Calculated properties

PET-OMat-S+D3(BJ) (machine-learned potential) run on LaLuTa2O8 (#5), (001) in-plane biaxial strain of -1% finished: strain energy = 1.655 meV per atom, ⟨σ∥⟩ (tension positive) = -2.171 GPa
PBE run on RuCoNiPdSi8 (#160) finished: volume per atom = 14.4 A^3/atom
r2SCAN run on LuAlZrO5 (#38), at p = 6 GPa finished: a-axis lattice constant = 10.38 angstrom, unit cell dimension b = 3.817 angstrom, unit-cell parameter c = 10.26 angstrom, ρ = 6.103 g/cm3, mean NN distance = 1.963 angstrom, mean distance d_avg of the 6 nearest atoms from the Zr site = 2.104 angstrom
LDA run on SbFeO3 (R3m) finished: ΔHf = -1.47 eV/atom
GW (G0W0@PBE) run on MgTe (P63/mmc), at 4 GPa finished: calculated minimum vertical band gap = 1.693 eV [observed: MgTe (F-43m) at ambient pressure: band gap 3.6 eV]
PBE run on RbGeBr2I (P4/mmm) finished: ρ = 3.979 g/cm3, mean NN distance = 3.053 angstrom, a-axis lattice constant = 5.554 angstrom, unit-cell parameter c = 6.018 angstrom, mean distance d_avg of the 6 nearest atoms from the Ge site = 2.854 angstrom
r2SCAN run on CdZn3O4 (R3m), on the lattice of MgZn3O4 finished: calculated minimum vertical band gap = 0.526 eV [observed: CdZn3O4 (alloy, P63mc): band gap 2.46 eV (film, near-band-edge luminescence)]
TPSS run on RbOH (Cmcm), +4.5% shear strain between [010] and [001] (remark: doubtful: it relaxed to a cell whose proportions differ from the given one's by over 8%) finished: direction-averaged hole mass mh (harmonic mean) = 2.182 m₀, strain energy = 0.237 meV per atom, shear component of the stress tensor = 0.088 GPa
LDA run on In6TeSSe4, sheet (remark: doubtful) finished: IP = 5.53 eV
PBE+U run on Ba2LaNi3O7 (#47) finished: a-axis lattice constant = 3.932 angstrom, unit cell dimension b = 4.040 angstrom, unit-cell parameter c = 11.65 angstrom
PBEsol run on BaSrZr2O6 (I-42m) finished: a-axis lattice constant = 5.814 angstrom, unit-cell parameter c = 8.377 angstrom, ρ = 5.903 g/cm3, mean NN distance = 2.211 angstrom, minimum pair distance r_min around Zr sites = 2.094 angstrom
PBE run on Zn3SiO5 (#129), (001) in-plane biaxial strain of +0.5% finished: volume per atom = 11.1 A^3/atom